Crystal & Symmetry & System & Method & Remark & Result & experiment \\
\hline
ZrNb6In & R-3m & - & r2SCAN+rVV10 & - & formation energy 0.01 eV per atom & - \\
In2TiSe5(100) surface & C2/m & - & DFT (r2SCAN) & perhaps lowered by a distortion & surface energy 0.23 J/m² & - \\
Sm7ScMo6O30 & R-3 & - & r2SCAN+U & 4f levels left out & calculated least direct gap 2.72 eV & - \\
Heusler LaAu2In & - & - & DFT (r2SCAN) & - & magnetic moment 0.00 μB per atom & - \\
LiAl7 & P4/mmm & - & DFT (r2SCAN) & - & energy above competing phases 20 meV/atom; states at Fermi level 0.36 per eV per atom & - \\
Mg2GaSbTe2(11-20) surface & P3m1 & - & r2SCAN+rVV10 & - & ionization energy 5.23 eV & - \\
YTiSbO6 & P312 & - & a learned potential, harmonic, on a structure that the potential relaxed and DFT didn't & - & lowest optical phonon at Γ (negative if imaginary) by a learned potential 112 cm⁻¹; highest phonon at Γ without the LO shift by a learned potential 707 cm⁻¹; lowest phonon among the waves that double the cell (negative if imaginary) by a learned potential 55 cm⁻¹; most imaginary phonon (negative, or 0 if there is none) by a learned potential 0 cm⁻¹; top of the phonon spectrum by a learned potential 814 cm⁻¹; mean phonon frequency by a learned potential 391 cm⁻¹ & - \\
HfNiSi & Pnma & - & DFT (r2SCAN) & - & formation energy -0.91 eV per atom & - \\
HoCu3CrTi3O12 & P2/c & - & r2SCAN+U & - & formation energy -2.54 eV per atom & - \\
ZrPtPb & F-43m & temperature: 900, bands: hse06, carriers: holes, doping: 19 & AMSET without the carriers' screening of phonons (r2SCAN's bands fitted to HSE06's, with spin-orbit coupling) & - & mobility of holes at 900 K by AMSET 41 cm²/(V s); mobility of holes at 900 K by AMSET along the second-best axis 41 cm²/(V s); share of polar phonons in the pure crystal's scattering of holes at 900 K 90 %; rate at which polar phonons scatter holes in the pure crystal at 900 K 47.4 per ps; mobility with 10¹⁹ holes per cm³ at 900 K by AMSET 37 cm²/(V s); conductivity with 10¹⁹ holes per cm³ at 900 K by AMSET 59 S/cm & - \\
Ba2OSe & P3121 & - & r2SCAN+rVV10 & - & bulk modulus 39 GPa & - \\
Si29C31 & Cm & - & DFT (r2SCAN) & - & shear modulus 205 GPa; Young's modulus 475 GPa & - \\
Sr2HgGe & Fm-3m & temperature: 300 & DFT (r2SCAN) & - & lattice thermal conductivity in its best direction at 300 K by the Boltzmann equation in r2SCAN 0.94 W/(m K); mean lattice thermal conductivity with one isotope of each element at 300 K by the Boltzmann equation in r2SCAN 0.95 W/(m K); share of the heat-carrying phonons' scattering that is by four-phonon collisions at 300 K by the Boltzmann equation in r2SCAN 10.8 %; free path beyond which half of the heat is carried at 300 K by the Boltzmann equation in r2SCAN 3.8 nm; lattice thermal conductivity along a at 300 K by the Boltzmann equation in r2SCAN 0.94 W/(m K); lattice thermal conductivity along b at 300 K by the Boltzmann equation in r2SCAN 0.94 W/(m K) & - \\
Ni2Be2P & P3m1 & - & DFT (r2SCAN) & - & shear modulus 71 GPa; Young's modulus 187 GPa & - \\
Li3Mn3Sn2 & C2/m & - & DFT (r2SCAN) & - & formation energy -0.25 eV per atom & - \\
HfTi4N5 & I4/mmm & - & DFT (r2SCAN) & - & shear modulus 190 GPa; Young's modulus 465 GPa & Ti0.8Hf0.2N (alloy, Fm-3m): Young's modulus 447 GPa (film, Berkovich nanoindentation) \\
Li2In2AlGe2As & Cmc21 & - & Meep, on r2SCAN with the gap of HSE06 & - & wire grid's extinction ratio at 365 nm 46.8 dB; wire grid's transmittance at 365 nm 61 % & - \\
NaZnSnBi(110) surface & P212121 & - & DFT (r2SCAN) & - & ionization energy 3.88 eV & - \\
TlBi2AuTe4 & R-3m & - & r2SCAN+rVV10 & - & volume 31.3 Å³ per atom & - \\
Cs2HgSiTe4 & C2/c & (112) surface & r2SCAN+rVV10 & perhaps lowered by a distortion & surface energy 0.28 J/m² & - \\
Bi2SnS4 & P63mc & - & r2SCAN+rVV10 & - & density 6.14 g/cm³; energy above competing phases 48 meV/atom; cohesive energy 3.41 eV/atom & - \\
CsXeF5(101) surface & Pnma & - & r2SCAN+rVV10 & - & surface energy 0.27 J/m² & - \\
CdSc2O4 & Fd-3m & temperature: 300 & Boltzmann equation in PET-MAD, on a structure that the potential relaxed and DFT didn't & - & share of the lattice thermal conductivity that is tunnelling between modes at 300 K by the Boltzmann equation in a learned potential 5.15 %; share of the heat-carrying phonons' scattering that is by four-phonon collisions at 300 K by the Boltzmann equation in a learned potential 3.4 %; free path beyond which half of the heat is carried at 300 K by the Boltzmann equation in a learned potential 55.5 nm; lattice thermal conductivity along a at 300 K by the Boltzmann equation in a learned potential 14.28 W/(m K); lattice thermal conductivity along b at 300 K by the Boltzmann equation in a learned potential 14.28 W/(m K); lattice thermal conductivity along c at 300 K by the Boltzmann equation in a learned potential 14.28 W/(m K) & - \\
rocksalt YO & - & - & DFT (r2SCAN) & - & formation energy -2.99 eV per atom & - \\